First-principles data

At the PET-OMAD-S (machine-learned potential) level, BaSr2S3 (Immm) shows a formation energy from the elements of -1.98 eV atom⁻¹.

According to LDA, Sc2InN3 (No. 71) has a calculated energy gap of 1.05 eV.

As measured, unstrained Cs2NaInCl6 (Fm-3m) has a highest zone-centre phonon of 294.6 cm⁻¹ (single crystal, Raman spectroscopy). According to PBEsol+D4, elpasolite Cs2NaInCl6 (cell parameters taken from Cs2AgInCl6) (remark: without LO-TO splitting) has a maximum zone-center phonon frequency (no LO-TO splitting) of 302 cm^-1.

According to CHGNet 0.3.0 (machine-learned potential), WPt5 (P-62m) (at 1.5 GPa) has a lowest zone-center optical phonon frequency (negative if imaginary) of 61.46 cm^-1.